1. zincblende Si0.5Ge0.5, 1.5 GPa: TASK calculated direct gap Eg,dir 2.847 eV
2. Al5As4Sb (I-4): HSE06 calculated direct gap Eg,dir 2.405 eV
3. niobium(V) oxide (C2/m): PBEsol (remark: doubtful: a label or description may not fit the structure that was computed) calculated direct gap Eg,dir 2.727 eV; vs experiment: Nb2O5 (orthorhombic T-phase, Pbam): band gap 3.42 eV (powder, UV-vis spectroscopy)
4. ordered In0.5Al0.5P (P3m1), uniaxial strain ε = -1.5% along [0001]: TASK calculated direct gap Eg,dir 2.658 eV; vs experiment: In0.5Al0.5P (alloy, F-43m): smallest direct gap 2.61 eV (film, 6e+17 carriers per cm³, p-type cladding layer in laser structure, photoreflectance)
5. KSrHgSb (F-43m): r2SCAN calculated direct gap Eg,dir 1.321 eV
6. STO (P2_1/m), uniaxial [001] strain of +3%, laterally clamped: HSE06 calculated direct gap Eg,dir 5.858 eV; vs experiment: unstrained SrTiO3 (cubic perovskite): smallest direct gap 3.75 eV (298 K, Gamma-Gamma)
7. TiSi2C3 (P3m1), uniaxial [0001] strain of -3%, laterally clamped: HSE06 calculated direct gap Eg,dir 2.172 eV
8. KBaAs (P6_3/mmc): HSE06 calculated direct gap Eg,dir 1.154 eV
9. potassium niobate (P4mm): DD-r2SCANH calculated direct gap Eg,dir 4.457 eV
10. TiSi2O6 (P-31m): r2SCANh calculated direct gap Eg,dir 3.752 eV
11. CsLaIn2I6 (R3), (0001)-plane biaxial strain: +0.8%: rev-vdW-DF2 calculated direct gap Eg,dir 2.007 eV
12. In3GaAl3Sb7 (R3m): HSE06 calculated direct gap Eg,dir 0.602 eV
13. Ba2AuAlO4 (P4/mmm): DD-r2SCANH calculated direct gap Eg,dir 3.712 eV
14. GeO2 (Fm-3m): HSE06 calculated direct gap Eg,dir 3.188 eV, energy relative to the Pa-3 phase 548.0 meV per atom; vs experiment: GeO2 (rutile, P42/mnm): band gap 4.68 eV
15. barium zincate (P3_121), uniaxial strain ε = -3% along [1-100]: Hartree-Fock calculated direct gap Eg,dir 11.59 eV
16. RbAsCl3F (P1): HSE06 calculated direct gap Eg,dir 4.853 eV
17. In2GaAl2Sb5 (Imm2): evGW@r2SCAN calculated direct gap Eg,dir 1.198 eV
18. Hf3SiO8 (I-42m): GAM calculated direct gap Eg,dir 4.734 eV
19. Na2CdI4 (Cmmm): HSE06 calculated direct gap Eg,dir 3.472 eV
20. Sr2Mn2OTe2F2 (I4/mmm), uniaxial strain ε = -0.5% along [110]: sX-LDA calculated direct gap Eg,dir 2.757 eV, largest local spin magnetic moment μ_spin 4.662 μB
21. cinnabar-type cadmium telluride: B1WC calculated direct gap Eg,dir 1.065 eV; vs experiment: CdTe (F-43m): band gap 1.49 eV (300 K)
22. tin sesquioxide (C2/m), (001)-plane biaxial strain: -1%: LMBJ calculated direct gap Eg,dir 2.372 eV
23. SrO3 (Aea2): r2SCAN calculated direct gap Eg,dir 2.780 eV
24. Se4O9 (R-3): rVV10 calculated direct gap Eg,dir 1.323 eV